Calculated properties

- rock-salt HfC [Fm-3m], -3% uniaxial strain along [001]: DFT (PBEsol) electronic density of states near the Fermi level (within about 0.2 eV) 0.138 states/eV per atom, energy difference ΔE with respect to the unstrained lattice 19.16 meV per atom, σ_uniaxial (tensile > 0) -17.60 GPa
- MnLaSi [P4/nmm], magnetic moments reversed on every other (001) plane: DFT (PBEsol) calculated electronic band gap 0.0 eV
- MoTaC2 [P4/mmm], uniaxial strain ε = +2% along [110]: r2SCAN+D3(BJ) atomic volume 11 Å3/atom
- AlInAs2 [P-4m2], at the lattice parameters of InAlP2: DFT (PBEsol) bulk modulus 101 GPa
- Ti3ZrO8 [Immm], (001) in-plane biaxial strain of -1%: PET-OMat-S (machine-learned potential) energy difference ΔE with respect to the unstrained lattice 4.126 meV per atom, average in-plane normal stress (+ tensile, − compressive) -5.988 GPa
- FeB2N3 [R32], (0001) in-plane biaxial strain of -0.8%: rev-vdW-DF2 perpendicular strain ε⊥ along the (0001) normal 0.665 %
- VTaTi2C4 [C2/m], (001) in-plane biaxial strain of -4.5%: GFN1-xTB (tight binding) energy difference ΔE with respect to the unstrained lattice 80.54 meV per atom, average in-plane normal stress (+ tensile, − compressive) -36.34 GPa
- Cu2InScO4 [P-3m1]: DFT (PBEsol) lowest q = 0 optical phonon frequency ν_opt (minus sign if imaginary) 44.54 cm^-1
- PbSrAsBr [Pmm2]: revPBE calculated electronic band gap 0.4 eV
- NbVAg2O6 [Fm-3m]: DFT-LDA CBM effective mass 0.27 mₑ
- Sr2TiPbO6 [Amm2]: r2SCAN meta-GGA formation energy from the elements -2.6 eV per atom
- GdLa3O6 [P3m1]: MACE-MPA-0 (machine-learned potential) formation energy from the elements -3.6 eV per atom
- Y4PO4I [C2/m]: r2SCAN meta-GGA (remark: doubtful) hole effective mass (harmonic mean over directions) 0.435 mₑ
- TeSi3O8 [C2]: DFT (PBEsol) formation energy from the elements -2.4 eV per atom
- TiSiC2 [P3m1], at the lattice parameters of MoSiC2: DFT (PBE) mean NN distance 1.939 Å, mean Ti-site bond distance (CN = 4) 2.025 Å
- Ru4NbTa3 [Pmmm]: MACE-MPA-0 (machine-learned potential) (remark: without LO-TO splitting) top zone-centre optical mode 204 cm^-1
- AlGa3P3As [Cm], (010) in-plane biaxial strain of +1.5%: GLLB-SC (remark: doubtful) CBM effective mass 0.37 mₑ
- GaIn7Te4Se4 [Pm]: rev-vdW-DF2 formation energy from the elements -0.4 eV per atom
- HgPtSeTe [P4/mmm], at the lattice parameters of PtPbSeTe: r2SCAN meta-GGA mean NN distance 2.884 Å, mean Hg-site bond distance (CN = 6) 2.915 Å
- CoY2DyGe2 [Pnma]: DFT (PBE) lattice parameter along the a axis 11.53 Å, b 4.124 Å, unit cell dimension c 11.19 Å
- GeSi7 [Amm2], pressure: 1.5 GPa: GFN1-xTB (tight binding) calculated minimum vertical band gap 0.388 eV
- BaYSiH [P-6m2]: DFT (PBEsol) calculated electronic band gap 0.0 eV
- Ti3HfSi4 [Pm], uniaxial strain ε = -3% along [100]: PET-OMat-S (machine-learned potential) energy difference ΔE with respect to the unstrained lattice 12.43 meV per atom, σ_uniaxial (tensile > 0) -8.605 GPa
- stannous selenide [Fm-3m], at the lattice parameters of GeSe: r2SCAN+SOC calculated electronic band gap 0.0 eV; vs measured: unstrained SnSe (orthorhombic alpha-SnSe, Pnma): band gap 0.96 eV (single crystal, 300 K)
- FeNi3 [I4/mmm]: MACE-MPA-0 (machine-learned potential) formation energy from the elements -0.1 eV per atom
- GeSSe, two-dimensional (2D) nanosheet: HSE03 EA 5.6 eV
- Ge3SiO8 [R-3], (0001) in-plane biaxial strain of +2.4%: MACE-MPA-0 (machine-learned potential) energy difference ΔE with respect to the unstrained lattice 15.57 meV per atom, average in-plane normal stress (+ tensile, − compressive) 11.43 GPa
- GeSnO4 [P21/c]: r2SCAN meta-GGA atomic volume 11 Å3/atom
- InCuAgAu3 [P-6m2], pressure: 2.5 GPa: DFT (PBE) calculated electronic band gap 0.0 eV
- ZrHf3O8 [Pmm2], (100) in-plane biaxial strain of +1.6%: PET-MAD-S 1.6 (machine-learned potential) atomic volume 11 Å3/atom
- Mg3ZnCd2S3Se3 [Cm], -1.5% uniaxial strain along [010]: DFT (PBE) atomic volume 25 Å3/atom
- Zr4S5Te3 [Pm]: PBE+D3(BJ) electronic density of states near the Fermi level (within about 0.4 eV) 0.195 states/eV per atom